Simulation summary

| crystal | symmetry | functional | result | experiment |
|---|---|---|---|---|
| barium palladium scandium selenide (BaPdScSe3) | Pnma | r2SCAN+rVV10 | states at the Fermi level 0.30 per eV per atom | - |
| cesium rubidium protactinium selenide (Cs2RbPaSe4) | P2/m | r2SCAN+rVV10 | elastic constant (C46) 4.7 GPa | - |
| K2OsBr6 | I4/mmm | r2SCAN+rVV10 | volume 29.7 Å³ per atom | K2OsBr6 (Fm-3m): volume = 30.35 Å³/atom (diffraction) |
| hafnium niobium nitride (HfNbN) | P3m1 | DFT (r2SCAN) | unscreened plasma energy of free electrons 2.80 eV; least unscreened plasma energy over polarisations 2.59 eV; lowest plasmon 18.37 eV; interband onset 0.30 eV; sunlight absorbed by an opaque piece 45 %; daylight through a 10 nm film 22 % | - |
| Cs8As2Te | Immm | r2SCAN+rVV10 | volume 45.1 Å³ per atom | - |
| Y4Rh5In | P4/mmm | DFT (r2SCAN) | electrons per atom (filled shells, In 5p) 2.0; band centre from the Fermi level (filled shells, In 5p) -3.50 eV | - |
| C8H6Br2Cl2CuN4 | P21/c | r2SCAN+rVV10 | electrons per atom (filled shells, Cu 3d) 9.4; band centre from the valence band top (filled shells, Cu 3d) -2.34 eV; electrons per atom (filled shells, C 2p) 2.4; band centre from the valence band top (filled shells, C 2p) -5.94 eV; electrons per atom (filled shells, N 2p) 3.4; band centre from the valence band top (filled shells, N 2p) -5.13 eV | - |
| Sr7CaPd2O12 | R32 | DFT (r2SCAN) | gap slope with pressure 5.2 meV/GPa; computed gap slope with log volume -0.56 eV; computed least direct gap slope with log volume -0.56 eV; hydrostatic bulk modulus 107 GPa | - |